Computed values

Ba1 F12 Rh2 [P-1] was studied in rVV10, where its largest local magnetic moment (spin contribution) equals 0.988 Bohr magnetons.

Within HISS+SOC, a (010)-oriented surface of zirconia (ZrO2) [C2/m] (7.4 Å film) is found to have an electron affinity (EA) of 1.97 eV. When ZrO2 (phase not stated) is measured, the electron affinity is 2.5 eV.

A neutral Se vacancy (V_Se) in Se4 Sn1 Zn2 [P-42m] (28-atom cell) was studied in HISS, where its theoretical widest band gap in the vicinity of the Fermi level equals 1.880 eV and its theoretical energy separation between the highest filled and lowest empty states equals 1.880 eV.

Within r²SCAN, Bi substituting for Sb in YZrSb [I4/mmm] (1 in 10) is found to have a density of states N(E) averaged over approximately EF ± 0.4 eV of 0.910 states/eV per atom.

Mo1 Re1 S3 Se1 [Cm] was studied in HISS, where its density of states N(E) averaged over approximately EF ± 0.4 eV equals 0.309 states/eV per atom.

Within r²SCAN, a neutral Mg vacancy (V_Mg) in Mg2 Pt3 Si1 [R-3m] (24-atom cell, from the pure elements) is found to have a defect formation energy of 1.81 eV.

Within PET-OMAD-S (machine-learned potential), ZrSe2 [Pca21] is found to have a volume of 22.4 Å³/atom.

Fe1 Ir1 Ta5 V1 [Pmm2] was studied in r2SCAN+rVV10, where its volume equals 15.9 Å³/atom.

Within PBEsol, In4GaN5 [Imm2] is found to have a Debye temperature from elastic wave velocities of 403.9 K.

Within r2SCAN+SOC, indium bismuthide (InBi) [P-6m2] is found to have a formation energy of 0.12 eV atom⁻¹.

Within PBEsol, Ag2Nb3Se6Te [Amm2] is found to have a density of states N(E) averaged over approximately EF ± 0.4 eV of 0.391 states/eV per atom.

Al2 B2 Ga1 P5 [Imm2] was studied in PET-MAD-S 1.6 (machine-learned potential), where its isotropic shear modulus μ (Hill approximation) equals 74.86 GPa, its VRH-averaged elastic modulus E equals 181.3 GPa, its highest phonon frequency at q = 0 for the cell used in the calculation equals 685.2 cm⁻¹, its Poisson's ratio (Hill) equals 0.211, its Vickers hardness predicted by an empirical model equals 11.30 GPa and its vL (polycrystal) equals 8.238 km s⁻¹.

Co substituting for Cu in orthorhombic CuGeO3 [Pmma] (1 in 6) was studied in PBEsol+DMFT (remark: not the ground state), where its largest persistent d-electron local moment in the paramagnet equals 2.876 Bohr magnetons and its maximum short-time (τ = 0) d-shell moment equals 2.901 Bohr magnetons.

Within HSE06, In substituting for V in CaV2O6 [C2/m] (1 in 6) (remark: doubtful) is found to have a theoretical widest band gap in the vicinity of the Fermi level of 1.907 eV.

Within r²SCAN, a Ga atom occupying a Cd lattice site (Ga_Cd) in stannite Cu2CdSnTe4 (1 in 4) is found to have a lattice parameter along the a axis of 6.260 Å, a cell parameter along the c axis of 12.30 Å, a mean distance between the dopant and its 4 nearest neighbours of 2.672 Å and a ΔV_atom/V_atom of -0.395 %.

The (100) surface of ScCuSSe [C2/m] (18.6 Å film) was studied in r²SCAN, where its specific surface energy equals 0.39 J m⁻².

Within r²SCAN, CsKCdSn [Amm2] is found to have a lattice parameter along the a axis of 6.731 Å, a cell parameter along the b axis of 11.59 Å and a cell parameter along the c axis of 8.800 Å.

Within HSEsol, a neutral Ti vacancy (V_Ti) in Al1 N1 Ti1 [I-4m2] (30-atom cell) (remark: doubtful: the average over energy may be far from the value at the Fermi level itself, and can even change the other way) is found to have a density of states N(E) averaged over approximately EF ± 0.4 eV of 0.346 states/eV per atom.

A Ga atom occupying a Cu lattice site (Ga_Cu) in Cu2 O2 Sr1 [Fddd] (1 in 12) was studied in WC, where its theoretical widest band gap in the vicinity of the Fermi level equals 1.048 eV and its theoretical energy separation between the highest filled and lowest empty states equals 1.048 eV. Measurements on Cu2 O2 Sr1 (I41/amd) find an optical gap of 3.34 eV (at an unstated temperature, by spectroscopic ellipsometry, on a polycrystal).

Br2 Ca1 Cl1 Na1 [Cmcm] was studied in WC, where its conduction-band effective mass equals 0.35 m₀.

Within HSE06, a neutral P vacancy (site 2 of 3) in In8P3As5 [R3m] (48-atom cell) (remark: doubtful: the moment doesn't fit the electron count, so bands are partly filled on this k-mesh) is found to have a theoretical energy separation between the highest filled and lowest empty states of 0.000 eV, a net magnetic moment of the simulation cell (spin only) of 0.501 Bohr magnetons and a largest local magnetic moment (spin contribution) of 0.081 Bohr magnetons.

Within GAM, Cu9ZnGa2 [P4/mmm] is found to have a density of states N(E) averaged over approximately EF ± 0.4 eV of 0.272 states/eV per atom.

Neutral Li in an interstitial position (Li_i) in B4 Ga1 P5 [R3m] (30-atom cell) was studied in r²SCAN, where its largest displacement magnitude among host-lattice atoms equals 0.065 Å.

Cu2 O3 Si1(110) surface [Cmc21] (14.0 Å film) was studied in HSE06, where its theoretical min. direct gap equals 2.628 eV.

Cl2 Co2 O4 Sr3(101) surface [I4/mmm] (7.6 Å film) was studied in r2SCAN+rVV10, where its density of states N(E) averaged over approximately EF ± 0.2 eV equals 0.070 states/eV per atom and its largest local magnetic moment (spin contribution) equals 2.396 Bohr magnetons.

Within HSE06, a Ge atom occupying a Sb lattice site (Ge_Sb) (8-fold site) in Ba1 Ca1 Sb2 Zn1 [Cmc21] (1 in 12) (remark: doubtful: the k-mesh, or the interpolation on it, may be too coarse) is found to have a theoretical widest band gap in the vicinity of the Fermi level of 0.326 eV.

Within r²SCAN, the (100) surface of Sc2Ti2Sn2O [I4/mmm] (8.2 Å film) is found to have a specific surface energy of 1.45 J m⁻².

A 2D sheet of tin sesquiselenide (Sn2Se3) [P-3m1] (2 layers) was studied in optB88-vdW, where its cleavage energy equals 0.42 J m⁻².

Al1 Hg2 Sr2 Zn1 [P-6m2] was studied in SG4, where its volume equals 26.3 Å³/atom.

Within PBEsol, Ag5 Al1 La6 [Cmmm] is found to have a lowest zone-centre optic mode frequency (negative when imaginary) of 13.06 cm⁻¹.

A Cr atom occupying a Si lattice site (Cr_Si) (site 1 of 2) in β-diplatinum silicide (11.1% Cr) was studied in HSE06, where its density of states N(E) averaged over approximately EF ± 0.4 eV equals 0.209 states/eV per atom, its spin polarization ratio near the Fermi energy equals 9.87 %, its net magnetic moment of the simulation cell (spin only) equals 3.2 Bohr magnetons and its largest local magnetic moment (spin contribution) equals 3.114 Bohr magnetons.

Within r2SCAN+SOC, a neutral Pt vacancy (V_Pt) (site 3 of 3) in Ga3 In1 Pt4 Y2 [P-4m2] (30-atom cell, from the pure elements) is found to have a defect formation energy of 1.89 eV.